First-principles data

r²SCAN gives NaGeP in P3m1 an electron effective mass m* of 0.27 m_e.
optB88-vdW predicts that Nb4VCrC2N4 in Cm (-1.5% biaxial strain in the (100) plane) has a DOS within ~0.4 eV of EF of 0.380 states/eV per atom.
evGW@r2SCAN gives ZrPdSn in F4̄3m (biaxial ε∥ = +1%, (111) plane) a theoretical Eg^dir of 1.665 eV.
AFQMC predicts that CaO₂ in Cmcm has a crystal binding energy relative to isolated atoms of 4.526 eV atom⁻¹.
r²SCAN predicts that CuGa₃As₂Se₂ in P4̄m2 (at a pressure of 4.5 GPa) has a theoretical bandgap energy of 0.60 eV.
PBEsol predicts that 15R-ZnS in R3m (+4.5% biaxial strain in the (0001) plane) has an E(ε) − E(0) of 35.33 meV/atom and an average in-plane stress (σxx + σyy)/2 (tensile > 0) of 6.133 GPa.
OFR2 gives alpha-MoB₂ in P6/mmm a DOS within ~0.2 eV of EF of 0.501 states/eV per atom and a mean Fermi velocity ⟨vF⟩ of 6.259 10⁵ m/s.
SCAN+rVV10 gives PbMg₅Se₆ in C2/m a mh* (harmonic average over directions) of 0.634 m_e.
PBEsol gives rhombohedral LaFeO3 in R-3c (-2% uniaxial strain along [0001]) a DOS within ~0.2 eV of EF of 0.543 states/eV per atom, a spin polarization around the Fermi energy of -61.41 % and a largest on-site spin moment of 2.455 Bohr magnetons. Experiment gives unstrained LaFeO3 (orthorhombic perovskite, Pnma) an ordered moment of 4.6 μB (for Fe).
HSE06 predicts that AlAsO₄ in I4̄ has a theoretical Eg^dir of 6.514 eV.
PET-MAD-S 1.6 (machine-learned potential) gives GaB₄N₄Sb in Imm2 (remark: doubtful: it relaxed to a cell whose proportions differ from the given one's by over 8%) a cell volume per atom of 9.0 Å^3/atom.
PET-MAD-S 1.6+D3(BJ) (machine-learned potential) gives InTe in R3m (biaxial ε∥ = -3%, (0001) plane) an E(ε) − E(0) of 14.49 meV/atom and an average in-plane stress (σxx + σyy)/2 (tensile > 0) of -2.303 GPa.
optPBE-vdW gives Ta₂Mo₂C₃ in R3m an E_form of -0.33 eV atom⁻¹.
HSE06 predicts that TiNbAlC in P63mc has a theoretical bandgap energy of 0.00 eV.
PET-OMat-S (machine-learned potential) gives ZrNb3C3 in R3m (remark: without LO-TO splitting) a highest Γ-point phonon frequency of 634 cm⁻¹.
r²SCAN gives Rb in I4/mmm a cell volume per atom of 94.5 Å^3/atom. Measurements on Rb (Im-3m) find a volume of 87.10 Å³/atom (5 K, diffraction).
LDA predicts that Sc₃PdGa₃Ge₂ in P6̄2m has an E_form of -0.81 eV atom⁻¹.
SevenNet-0+D3(BJ) (machine-learned potential) gives InAl2As2Bi in Pm an incompressibility of 53 GPa.
LDA gives TiInSb in P4/nmm a DOS within ~0.2 eV of EF of 0.828 states/eV per atom.
r²SCAN predicts that Zr₂InN MAX phase has a lowest Γ-point phonon frequency excluding acoustic modes (imaginary reported as negative) of 66.08 cm⁻¹.
HSE06 gives CaHgF₄ in P4/mmm a photon energy at which the absorption coefficient reaches 10 μm⁻¹ of 5.937 eV, a R at 589 nm of 4.465 %, a RI at 589 nm of 1.536, an absorption index k at 589 nm of 0.000 and a RI at 193 nm of 1.779.
PET-MAD-S 1.6 (machine-learned potential) predicts that Cu4InSn in F-43m has an E_form of 0.05 eV atom⁻¹.
MACE-MPA-0 (machine-learned potential) gives ordered Ba₀.₅Ca₀.₅CuAs₀.₅P₀.₅ in C2/m (remark: without LO-TO splitting) a highest Γ-point phonon frequency of 267 cm⁻¹.
PBEsol gives ZnGa4P4S in R3m a mh* (harmonic average over directions) of 0.252 m_e.
AM05 gives Co₃Al in Fm3̄m a net magnetization of 0.94 μB per atom.
HISS+SOC gives NiAuSn in I4/mmm (uniaxially strained by +1.5% along [100]) a theoretical bandgap energy of 0.00 eV.
r²SCAN predicts that Al₃N₂P in P3m1 has a theoretical bandgap energy of 0.00 eV.
MACE-MPA-0 (machine-learned potential) gives Rb₂MnBr₄ in I4/mmm (remark: not the ground state) an E_form of -1.51 eV atom⁻¹.
r²SCAN gives ordered Cd₀.₇₅Hg₀.₂₅S₀.₂₅Te₀.₇₅ in P3m1 (uniaxially strained by -1.5% along [112̄0]) a lattice parameter a of 4.531 Å, a lattice parameter c of 14.82 Å, a density ρ of 6.073 g cm⁻³, a ⟨dNN⟩ of 2.722 Å, a shortest Hg–neighbor distance in the first coordination shell of 2.809 Å and a longest Hg bond length in the first coordination shell of 2.828 Å.
r²SCAN gives TiAuAl in F4̄3m an E_form of -0.52 eV atom⁻¹.
SevenNet-0 (machine-learned potential) gives stannite-type Cu₂HgGeTe₄ an incompressibility of 51 GPa.
HISS predicts that Ta₄GeC₂P in P6̄m2 has a DOS within ~0.2 eV of EF of 0.172 states/eV per atom.